Simulation summary

Crystal, Symmetry, experimental value, Method, Calculated bandgap energy [eV]
tetragonal Cs-Ca-Bi compound CsCaBi, P4/nmm, -, HSE06 with spin-orbit coupling, 1.14
calomel (HgCl), -, band gap 3.5 eV, rev-vdW-DF2, 2.28
CsSrCl3, Pnma, -, HSE06, 6.77
orthorhombic PbIF, Pnma, -, HSE06, 3.60
cubic radium lanthanum tantalum oxide (Ra2LaTaO6), Fm-3m, -, HSE06, 5.02
Ta2Ni3Ir2Pt, Amm2, -, r2SCAN, 0.00
tetragonal barium lead magnesium fluoride (BaPbMgF6), I4mm, -, HSE06, 6.13
KNiAsO4, R-3, -, HSE06, 4.78
orthorhombic silver cadmium gallium sulfide (AgCd2GaS4), Pmn2_1, "band gap 2.28 eV (single crystal, 297 K, optical absorption edge)", DD-RSH-CAM with spin-orbit coupling, 2.81
tetragonal BaSnF4, -, -, optB86b-vdW, 3.57
trigonal copper scandium sulfide (Cu3ScS3), P-31m, "Cu3ScS3 (trigonal, P-3): band gap 1.86 eV (thermal gap from conductivity)", DD-r²SCANH with spin-orbit coupling, 1.81
cubic Zr-Ru-Pd compound Zr2RuPd, Fm-3m, -, PBE, 0.00